compound, symmetry, case, expt., theory, remark, highest optical phonon frequency at Γ [cm^-1]
Sn4Si3C, P3m1, -, -, HSE, without LO-TO splitting, 558
orthorhombic Hf3Ru, "Immm, No. 71", -, -, GGA-PBEsol, without LO-TO splitting, 189
rhombohedral LaYSeP, "R3m, No. 160", -, -, HSE, without LO-TO splitting, 293
rhombohedral Y2Rh, "R-3m, No. 166", on the lattice of La2Rh, -, GGA-PBEsol, without LO-TO splitting, 162
orthorhombic TlInZnSiTe4, "I222, No. 23", -, -, GGA-PBEsol, without LO-TO splitting, 331
orthorhombic PF3 (phosphorus trifluoride), "Ama2, No. 40", -, -, rVV10, without LO-TO splitting, 775
MgO, R-3m, -, "MgO (rocksalt, Fm-3m): highest zone-centre phonon 396 cm⁻¹ (single crystal, 300 K, infrared spectroscopic ellipsometry)", GGA-PBEsol, without LO-TO splitting, 684
α-strontium metasilicate, -, -, -, PET-OMAD-S (machine-learned potential), without LO-TO splitting, 1110
hexagonal Pt (platinum), "P6_3/mmc, No. 194", -, -, EAM (force field), without LO-TO splitting, 154
cubic LiScAuIn, "F-43m, No. 216", -, -, PET-OMat-S (machine-learned potential), without LO-TO splitting, 332
rhombohedral VFe4AlSi2, "R-3m, No. 166", -2.25% biaxial strain in the (10-10) plane, -, GGA-PBEsol, without LO-TO splitting, 420
tetragonal K6S2Se, "I4/mmm, No. 139", -, -, GGA-PBEsol, without LO-TO splitting, 203
trigonal Ca2Au2PBi, "P3m1, No. 156", at 4 GPa, -, r²SCAN, without LO-TO splitting, 231
L10 iron platinum, "P4/mmm, No. 123", at 12 GPa, -, GGA-PBEsol, without LO-TO splitting, 266
cubic MoIn4, "Im-3m, No. 229", -, -, GGA-PBEsol, without LO-TO splitting, 243
PH2F3, Cmcm, at 1 GPa, -, PBEsol+D3, without LO-TO splitting, 2560
tetragonal Cd3Zn2Te5, "I-4m2, No. 119", -, -, r²SCAN, without LO-TO splitting, 183
half-Heusler LiCaP, -, -, -, GGA-PBEsol, without LO-TO splitting, 295
trigonal Ni2AgCuIn2, "P3m1, No. 156", -3% biaxial strain in the (11-20) plane, -, r²SCAN, without LO-TO splitting, 236
A15 vanadium-gallium, "Pm-3n, No. 223", +5.4% shear strain between [110] and [001], -, GGA-PBEsol, without LO-TO splitting, 272
trigonal Hg3Zn5S7Se, "P3m1, No. 156", -, -, GGA-PBEsol, without LO-TO splitting, 333
monoclinic MgHg2S3, "Cc, No. 9", +2.4% uniaxial strain along [010], -, HSE, without LO-TO splitting, 336
trigonal Zn2STe, "P3m1, No. 156", +3% uniaxial strain along [11-20], -, r²SCAN, without LO-TO splitting, 325
triclinic Ti2Sn2Te3SSe4, "P1, No. 1", +3.6% shear strain between [010] and [001], -, GGA-PBEsol, without LO-TO splitting, 407